First-principles data

We ran r²SCAN+U on Cs$_{2}$NpO$_{4}$ [I4/mmm, #139] and found that its maximum local moment m$_{max}$ is 0.95 μB, its saturation magnetisation μ_0M_s is 0.00 T and its energetic preference for ferromagnetism over the lowest-lying alternative ordering is -13 meV per magnetic atom.
We ran r2SCAN on FeCoNi$_{2}$ [P4$_{2}$/mmc, #131] and found that its maximum local moment m$_{max}$ is 3.04 μB, its saturation magnetisation μ_0M_s is 1.61 T, its absolute DOS spin polarization at E$_{F}$ is 51 % and its energetic preference for ferromagnetism over the lowest-lying alternative ordering is 148 meV per magnetic atom.
When cubic perovskite PbMoO$_{3}$ [Pm$\bar{3}$m, #221] is calculated with r2SCAN, the maximum local moment m$_{max}$ is 0.84 μB, the saturation magnetisation μ_0M_s is 0.00 T, the absolute DOS spin polarization at E$_{F}$ is 0.00 % and the energetic preference for ferromagnetism over the lowest-lying alternative ordering is -145 meV per magnetic atom.
We ran r²SCAN+U on calcite-type VBO$_{3}$ and found that its maximum local moment m$_{max}$ is 1.61 μB, its saturation magnetisation μ_0M_s is 0.52 T and its energetic preference for ferromagnetism over the lowest-lying alternative ordering is 7 meV per magnetic atom. Measurements on it find a saturation moment per atom of 0.362 μB (single crystal, static magnetisation).
We ran r2SCAN on CoMoN$_{2}$ [P6$_{3}$/mmc, #194] and found that its maximum local moment m$_{max}$ is 2.26 μB, its saturation magnetisation μ_0M_s is 0.00 T and its energetic preference for ferromagnetism over the lowest-lying alternative ordering is -79 meV per magnetic atom.
When L12 MnPd3 [Pm-3m] is calculated with r2SCAN (remark: the magnetic order is undecided), the maximum local moment m$_{max}$ is 4.18 μB, the saturation magnetisation μ_0M_s is 0.00 T, the absolute DOS spin polarization at E$_{F}$ is 0.00 % and the energetic preference for ferromagnetism over the lowest-lying alternative ordering is -4 meV per magnetic atom. Experiment gives MnPd3 (I4/mmm) an ordered moment of 4 μB (powder, for Mn, neutron diffraction).
We ran r²SCAN+U on CuPt$_{2}$TiO$_{7}$ [P$\bar{1}$, #2] and found that its maximum local moment m$_{max}$ is 0.68 μB, its saturation magnetisation μ_0M_s is 0.00 T and its energetic preference for ferromagnetism over the lowest-lying alternative ordering is -0.9 meV per magnetic atom.
We ran r²SCAN+rVV10 on Mn$_{6}$Al$_{5}$Si$_{6}$ [I4/mmm, #139] and found that its maximum local moment m$_{max}$ is 1.08 μB, its saturation magnetisation μ_0M_s is 0.05 T, its absolute DOS spin polarization at E$_{F}$ is 73 % and its energetic preference for ferromagnetism over the lowest-lying alternative ordering is 12 meV per magnetic atom.
We ran HSE06 on MnSnN2 [Pna21] and found that its maximum local moment m$_{max}$ is 4.04 μB, its saturation magnetisation μ_0M_s is 0.00 T and its energetic preference for ferromagnetism over the lowest-lying alternative ordering is -111 meV per magnetic atom.
We ran r2SCAN on V$_{2}$FeB$_{2}$ [P4/mbm, #127] and found that its maximum local moment m$_{max}$ is 2.12 μB, its saturation magnetisation μ_0M_s is 0.00 T, its absolute DOS spin polarization at E$_{F}$ is 0.00 % and its energetic preference for ferromagnetism over the lowest-lying alternative ordering is -44 meV per magnetic atom.
When NiSiO$_{3}$ [C2/c, #15] is calculated with r²SCAN+U, the maximum local moment m$_{max}$ is 1.73 μB, the saturation magnetisation μ_0M_s is 0.00 T and the energetic preference for ferromagnetism over the lowest-lying alternative ordering is -1 meV per magnetic atom.
We ran r²SCAN+U on Na4NiRuO6 [C2] and found that its maximum local moment m$_{max}$ is 1.46 μB, its saturation magnetisation μ_0M_s is 0.00 T and its energetic preference for ferromagnetism over the lowest-lying alternative ordering is -25 meV per magnetic atom.
When SrOs4B4 [P42/n] is calculated with r2SCAN (remark: the magnetic order is undecided), the maximum local moment m$_{max}$ is 0.12 μB, the saturation magnetisation μ_0M_s is 0.07 T, the absolute DOS spin polarization at E$_{F}$ is 11 % and the energetic preference for ferromagnetism over the lowest-lying alternative ordering is 1 meV per magnetic atom.
When Gd$_{2}$Bi$_{2}$Ti$_{3}$O$_{12}$ [Pc, #7] is calculated with r²SCAN+U, the maximum local moment m$_{max}$ is 6.86 μB, the saturation magnetisation μ_0M_s is 0.00 T and the energetic preference for ferromagnetism over the lowest-lying alternative ordering is -1 meV per magnetic atom.
We ran r2SCAN on W$_{2}$CoNi$_{4}$ [C2/m, #12] and found that its maximum local moment m$_{max}$ is 1.37 μB, its saturation magnetisation μ_0M_s is 0.00 T, its absolute DOS spin polarization at E$_{F}$ is 0.00 % and its energetic preference for ferromagnetism over the lowest-lying alternative ordering is -21 meV per magnetic atom.
When La$_{3}$Cu$_{2}$GaO$_{9}$ [P$\bar{3}$c1, #165] is calculated with r²SCAN+U, the maximum local moment m$_{max}$ is 0.88 μB and the saturation magnetisation μ_0M_s is 0.00 T.